First-principles data

Calculations on zinc-blende InN with PET-MAD-S 1.6 (machine-learned potential) yield a mean atomic volume of 16 A^3/atom. As measured, InN (P63mc) has a volume of 15.39 Å³/atom (diffraction). Calculations on Pb2ZrSnO6 (space group P4mm) with rVV10 yield a mean atomic volume of 15 A^3/atom. With GGA-PBE, we obtain for rock-salt InAs a mean atomic volume of 24 A^3/atom. Measurements on InAs (F-43m) find a volume of 27.79 Å³/atom (diffraction). Calculations on hexagonal InGaO$_3$ (space group P6$_3$/mmc) with GGA-PBE yield a mean atomic volume of 12 A^3/atom. As measured, it has a volume of 11.42 Å³/atom (diffraction). Calculations on tetragonal BaAlS$_2$F (space group P4/mmm) with revPBE yield a mean atomic volume of 20 A^3/atom. Calculations on trigonal TaZrSe$_4$ (space group P-3m1) with PBE+D3(BJ) yield a mean atomic volume of 23 A^3/atom. Calculations on cubic AuZn (space group Fd-3m) with r²SCAN yield a mean atomic volume of 16 A^3/atom. Measurements on AuZn (Pm-3m) find a volume of 15.48 Å³/atom (diffraction). Calculations on trigonal InGaN$_2$ (space group P3m1) (+0.5% uniaxial strain along [0001]) with GGA-PBE yield a mean atomic volume of 14 A^3/atom. With r2SCAN+D3(BJ), we obtain for WSTe (space group R3m) a mean atomic volume of 21 A^3/atom. With PET-OMat-S (machine-learned potential), we obtain for cubic KSrLaWO$_6$ (space group F-43m) a mean atomic volume of 16 A^3/atom. With PET-OMat-S (machine-learned potential), we obtain for Ti2CrMoAl12 (space group P4/mmm) a mean atomic volume of 15 A^3/atom. Calculations on trigonal W$_4$Se$_5$Te$_3$ (space group P3m1) (+0.75% biaxial strain in the (0001) plane) with PET-MAD-S 1.6+D3(BJ) (machine-learned potential) yield a mean atomic volume of 23 A^3/atom. With GGA-PBE, we obtain for orthorhombic Cd$_2$SnMgO$_4$ (space group Pmm2) (-0.8% biaxial strain in the (001) plane) a mean atomic volume of 16 A^3/atom. With MACE-MPA-0 (machine-learned potential), we obtain for hexagonal CuIn$_2$GeO$_6$ (space group P-6m2) a mean atomic volume of 12 A^3/atom. With GGA-PBEsol, we obtain for Ti2NbMoS8 (space group C2/m) a mean atomic volume of 18 A^3/atom. Calculations on rhombohedral Li$_4$In$_3$GaSe$_8$ (space group R3m) (-0.5% biaxial strain in the (0001) plane) with PET-MAD-S 1.6+D3(BJ) (machine-learned potential) yield a mean atomic volume of 25 A^3/atom.